Computed values

- AlGaP2 (space group P3m1), P-site Se (next to 3 Al and 1 Ga), 1 of 18 replaced: DFT (PBEsol) lattice parameter a 3.856 Å, c 6.356 Å, mean distance between the dopant and its 4 nearest neighbours 2.520 Å, relative change in mean atomic volume 0.877 %
- VHfO4 (space group Pmn2_1): r2SCAN meta-GGA lattice parameter a 3.127 Å, b lattice parameter 9.262 Å, c 4.621 Å
- AlScO3 (space group R3c), Al-site Ga, 1 of 8 replaced: r2SCAN meta-GGA lattice parameter a 5.090 Å, c 13.23 Å, mean distance between the dopant and its 6 nearest neighbours 1.987 Å, relative change in mean atomic volume 1.284 %
- ZrNCl (space group R-3m): r2SCAN+D3(BJ) lattice parameter a 3.604 Å, c 27.55 Å [expt.: a = 3.605, c = 27.672 Å (single crystal, single-crystal X-ray diffraction)]